First-principles data

[PBEsol] K2PbZrSe4 (No. 10), Rb at the K position (site 1 of 2), 1/8 substitution: calculated widest gap near the Fermi level = 0.311 eV, calculated gap between filled and empty levels = 0.311 eV
[sX-LDA] Bi2S3O12 (C2/c): calculated widest gap near the Fermi level = 5.925 eV, calculated gap between filled and empty levels = 5.925 eV
[HSE06] Rb2NaScBr6 (I4/m), iodine replacing bromine (I_{Br}) (2-fold site), sublattice concentration 1/30: calculated widest gap near the Fermi level = 4.462 eV, calculated gap between filled and empty levels = 4.462 eV
[SCAN] wurtzite-derived MgGeN2, tin replacing germanium (Sn_{Ge}), sublattice concentration 1/8: calculated widest gap near the Fermi level = 3.006 eV, calculated gap between filled and empty levels = 3.006 eV [observed: MgGeN2 (Pna21): band gap = 4.28 eV (film, optical transmittance)]